Simulation summary

According to r2SCAN meta-GGA, spinel CuTi2S4 has a cell volume per atom of 17.8 Å³ per atom. In the lab, it shows a volume of 17.89 Å³/atom (293 K, diffraction). According to r2SCAN meta-GGA, Cu2ZnSnTe2Se2 (space group C2, monoclinic) has a cell volume per atom of 25.8 Å³ per atom.